compound	space group	system	functional	result	lab value
Zr3Co(010) surface	Cmcm	-	r²SCAN	work function 3.79 eV	-
Bi24V2O41	P222	-	HSE06	calculated energy gap including spin-orbit interaction 2.48 eV	-
cadmoindite (cadmium indium sulfide)	-	-	a fit to the RPA's screening (on r2SCAN's bands)	range-separation parameter 1.26 Å⁻¹	-
CaMg8Hg3S12(-132) surface	P1	-	r²SCAN	surface formation energy 0.54 J m⁻²	-
Ag2MgGeS4	I-4	-	r²SCAN	crystal density 4.10 g cm⁻³; energy relative to competing phases 2 meV/atom; cohesive energy 3.53 eV atom⁻¹	-
W2P3	C2/m	-	r²SCAN	shear modulus 107 GPa; Young's modulus 259 GPa	-
NaGdBr4	P2/c	-	HSE06	calculated bandgap energy 4.97 eV	-
BiScS3	R3c	-	HSE06 with spin-orbit coupling	calculated bandgap energy 1.62 eV	-
MgTi2O4(10-11) surface	R3m	-	r²SCAN	surface formation energy 1.51 J m⁻²	-
CuIn	Pnma	-	r²SCAN	crystal density 8.54 g cm⁻³; energy relative to competing phases 69 meV/atom; cohesive energy 3.14 eV atom⁻¹; density of states at the Fermi level 0.33 per eV per atom	-
Mg16TiSn7Ge8P32	I-4	-	DD-r2SCANH with spin-orbit coupling	calculated bandgap energy 1.93 eV	-
Y4Fe3Al16	P4/mmm	(001) surface	RPBE	N adsorption energy (RPBE) -1.14 eV	-
NaGaP	C2/m	-	r²SCAN	ε_elec from r2SCAN 8.54	-
rubidium barium phosphate	Pnma	-	r²SCAN	elongation of the equilibrium crystal habit 1.081; flatness of the crystal's equilibrium form 1.08; percentage of total facet area from the dominant form in the equilibrium morphology 38 %; mean surface energy of the equilibrium morphology 0.56 J m⁻²; energy of formation of a 5 nm nanocrystal -2.811 eV atom⁻¹; particle sphericity from the Wulff construction 0.93	-
Fe6CoAl	R-3m	-	r²SCAN	V/N 11.8 Å^3/atom	-
Sn2SeS	Pmc21	-	optB86b-vdW	V/N 25.8 Å^3/atom	-
Ga4S3	Pnnm	-	the study of doping limits (r2SCAN+rVV10, against HSE06's band edges)	n-type Fermi-level pinning position below the conduction band edge 0.77 eV; p-type pinning level E_pin − E_VBM 0.60 eV	-
GdCu4In	F-43m	-	r²SCAN	maximum on-site magnetic moment 7.07 μB; J_s 0.00 T; Fermi-level spin polarization magnitude 0.00 %; lowest energy among non-FM spin configurations, referenced to FM -8 meV per magnetic atom	ordered moment 6.9 μB (for Gd, 2 K, hot-neutron powder diffraction)
scheelite thorium germanate	-	start: r²SCAN	G0W0@r2SCAN	G₀W₀/r²SCAN gap difference E_g(direct) − E_g(fundamental) 0.00 eV	-
Eu2ZnSn3	P63/mmc	-	r²SCAN	K_0 43 GPa	-
Zr6C3O2	C2/m	Al interstitial defect (Al_i)	r²SCAN	Al binding energy (one added atom) -3.56 eV; insertion voltage for a single Al atom -1.19 V; volume occupied by a single inserted Al atom 17.2 Å³; change in the cell's net magnetic moment due to a single aluminum interstitial 0.00 μB	-
NaIr2Si2	I4/mmm	-	r²SCAN	formation energy per atom -0.67 eV atom⁻¹	-
Ta3In	Fm-3m	-	r²SCAN	net spin moment 0.00 μB/atom	-
LiTaTeO6	R3	-	HSE06	calculated bandgap energy 4.42 eV	-